Computed values

HSE06 gives Al1 As4 Li1 Si2 [#112] a computed bandgap of 1.1 eV.
G0W0 with spin-orbit coupling gives Ga6SnO10F2 [C2/m] a computed bandgap of 4.5 eV.
HSE06 predicts that Cs1 Ga1 Se2 [#15] has a computed bandgap of 3.5 eV.
r²SCAN gives Ba1 La5 Sb6 [#12] a computed bandgap of 0.0 eV.
HSE06 predicts that Ge1 P5 Si4 [#84] has a computed bandgap of 1.3 eV.
r²SCAN gives Mo3GaSi5 [Fmm2] a computed bandgap of 0.0 eV.
HSE06 predicts that As2 Ca1 O6 [#162] has a computed bandgap of 5.7 eV.
HSE06 gives Al1 Cu1 Ge1 P4 Si1 [#7] a computed bandgap of 1.0 eV.
r²SCAN gives Hf1 O3 Sn1 [#14] a computed bandgap of 2.5 eV.
HSE06 predicts that Cu16 O32 Y7 Zn1 [#1] has a computed bandgap of 1.5 eV.
HSE06 predicts that Ba2 F10 Mg3 [#12] has a computed bandgap of 9.5 eV.
r²SCAN gives Al3 Cu4 Te7 [#44] a computed bandgap of 0.0 eV.
r²SCAN predicts that Ba2BiNbO6 [Cmc21] has a computed bandgap of 3.3 eV. When Ba2BiNbO6 (double perovskite, R-3) is measured, the band gap is 2.8 eV (film, 300 K, UV-vis-NIR absorption).
HSE06 predicts that Cs2Ba3Mo3Re2O20 [I41/a] has a computed bandgap of 4.7 eV.
PBE0 gives Ga1 O4 Ta1 [#109] a computed bandgap of 4.8 eV. In experiments on Ga1 O4 Ta1 (P2/c), the band gap is 4.61 eV (powder, diffuse reflectance).
r²SCAN+rVV10 gives Cs2 Hf1 S3 [#63] a computed bandgap of 2.3 eV.
HSE06 gives Ga4 Ge1 Mg1 P6 [#21] a computed bandgap of 1.9 eV.
HSE06 gives CNS2F5 [P-1] a computed bandgap of 4.5 eV.
HSE06 predicts that MnHf3Se7 [R-3] has a computed bandgap of 1.6 eV.
r²SCAN gives Mg5 S4 Se1 [#160] a computed bandgap of 3.2 eV.
HSE06 gives Mg1 O2 Zn1 [#122] a computed bandgap of 3.8 eV. Experiment gives Mg0.5Zn0.5O (alloy) a band gap of 4.5 eV (film).
G0W0 with spin-orbit coupling gives CaHg3Cd3O6(OH)Cl [Cm] a computed bandgap of 2.1 eV.
DD-RSH-CAM with spin-orbit coupling predicts that chalcopyrite ZnSiAs<sub>2</sub> has a computed bandgap of 1.7 eV. As measured, it has a band gap of 1.74 eV (chalcopyrite, 300 K).
r²SCAN gives CuTi6N3S6 [P-31m] a computed bandgap of 0.0 eV.